Simulation summary

HSE06 gives monoclinic Ca1 Mo2 O5 (space group P2$_1$/m, monoclinic) ((100) in-plane biaxial strain of +1.5%) (remark: doubtful: the cell isn't fully relaxed) a mean atomic volume of 13.1 A^3/atom. PET-OMat-S+D3(BJ) (machine-learned potential) predicts that orthorhombic Cd1 Hg2 Se6 Zn3 (space group Pmm2, orthorhombic) has a mean atomic volume of 25.8 A^3/atom. r2SCAN gives trigonal In2 Pd3 (space group P-3m1, trigonal) a mean atomic volume of 18.9 A^3/atom. SevenNet-l3i5 (machine-learned potential) gives orthorhombic Nb1 Rb1 Se3 (space group Cmc2$_1$, orthorhombic) ((001) in-plane biaxial strain of +1%) a mean atomic volume of 30.8 A^3/atom. PET-OMat-S (machine-learned potential) gives rhombohedral Al1 In4 N4 Sb1 (space group R3m, rhombohedral) a mean atomic volume of 18.3 A^3/atom. r2SCAN+rVV10 gives tetragonal Ge3 Pt1 Sr1 (space group I4mm, tetragonal) a mean atomic volume of 20.3 A^3/atom. PBEsol gives orthorhombic Pd1 Si2 Ti2 (space group Immm, orthorhombic) a mean atomic volume of 14.7 A^3/atom. In the lab, B1 N1 (F-43m) shows a volume of 5.91 Å³/atom (diffraction). GFN1-xTB (tight binding) predicts that hexagonal B1 N1 (space group P6$_3$/mmc, hexagonal) (atoms initially in the NiAs-type arrangement) has a mean atomic volume of 5.6 A^3/atom. PBEsol gives PbSnTe2 (space group R3m) (+2.4% uniaxial strain along [1-100]) a mean atomic volume of 33.2 A^3/atom. HSE06 gives monoclinic Ge3 Mo1 Si1 Ti1 (space group C2, monoclinic) ((010) in-plane biaxial strain of -0.75%) a mean atomic volume of 14.8 A^3/atom. PBEsol predicts that monoclinic Be2 Mg1 S3 Se1 Zn1 (space group Cm, monoclinic) has a mean atomic volume of 18.0 A^3/atom. r2SCAN gives trigonal Fr1 Li3 S2 (space group P-3m1, trigonal) ((10-10) in-plane biaxial strain of +2%) a mean atomic volume of 34.4 A^3/atom. PBEsol predicts that monoclinic Ni1 V5 (space group P2/m, monoclinic) (remark: doubtful: it relaxed to a cell whose proportions differ from the given one's by over 8%) has a mean atomic volume of 12.5 A^3/atom. r2SCAN-L predicts that monoclinic Mg2 S3 Se1 Zn2 (space group Pm, monoclinic) (uniaxial strain ε = +1.6% along [010]) has a mean atomic volume of 21.9 A^3/atom. vdW-DF2 gives cubic Au1 Ba2 P1 (space group Fm-3m, cubic) a mean atomic volume of 33.6 A^3/atom. Measurements on Al1 O4 W1 (C2/m) find a volume of 9.78 Å³/atom (diffraction). GAM predicts that monoclinic Al1 O4 W1 (space group C2/m, monoclinic) has a mean atomic volume of 10.2 A^3/atom. HISS+SOC predicts that tetragonal As1 Cu2 Hf2 P1 Si2 (space group P4mm, tetragonal) has a mean atomic volume of 15.3 A^3/atom. In the lab, Fe3Ga (Pm-3m) shows a volume of 12.45 Å³/atom (diffraction). r2SCAN predicts that D019 Fe3Ga (space group P63/mmc) has a mean atomic volume of 12.2 A^3/atom. PBEsol predicts that monoclinic Cd1 Hg1 Se1 Te3 Zn2 (space group Cm, monoclinic) has a mean atomic volume of 29.5 A^3/atom. LDA gives orthorhombic Ga5 Sn1 (space group Cmmm, orthorhombic) a mean atomic volume of 19.2 A^3/atom. r2SCAN gives orthorhombic B4 Mg1 Sc1 (space group Pmmm, orthorhombic) (1/1 superlattice) a mean atomic volume of 9.8 A^3/atom. In experiments on K1 Ni2 Se2 (I4/mmm), the volume is 20.49 Å³/atom (diffraction). SevenNet-l3i5 (machine-learned potential) predicts that tetragonal K1 Ni2 Se2 (space group I4/mmm, tetragonal) has a mean atomic volume of 20.4 A^3/atom. PBEsol gives triclinic Br2 Hg1 I2 Na2 (space group P1, triclinic) a mean atomic volume of 38.5 A^3/atom. TM gives orthorhombic Hf1 Zr4 (space group Immm, orthorhombic) a mean atomic volume of 22.6 A^3/atom. PBEsol gives Hf4Nb4Ni3Pd (space group I4mm) a mean atomic volume of 16.6 A^3/atom. PET-OMat-S (machine-learned potential) gives orthorhombic As3 Ga5 P1 Sb1 (space group Imm2, orthorhombic) a mean atomic volume of 24.4 A^3/atom. As measured, unstrained TiAu (Pm-3m) has a volume of 17.23 Å³/atom (diffraction). HISS predicts that α-TiAu (uniaxial strain ε = +0.8% along [001]) has a mean atomic volume of 16.6 A^3/atom. PBEsol predicts that InGaBP3 (space group P3m1) has a mean atomic volume of 18.7 A^3/atom. LDA gives tetragonal Hf2 Nb1 Si1 (space group P4/mmm, tetragonal) a mean atomic volume of 17.5 A^3/atom. SCAN+rVV10 gives tetragonal Nb8 V1 (space group I4/mmm, tetragonal) a mean atomic volume of 17.3 A^3/atom. Experiment gives PbTiO3 (P4mm) a volume of 12.67 Å³/atom (158 K, diffraction). r2SCAN gives tetragonal perovskite PbTiO$_3$ a mean atomic volume of 13.0 A^3/atom. r2SCAN predicts that orthorhombic Hg3 Mg1 Se1 Te3 (space group Pmm2, orthorhombic) has a mean atomic volume of 33.5 A^3/atom.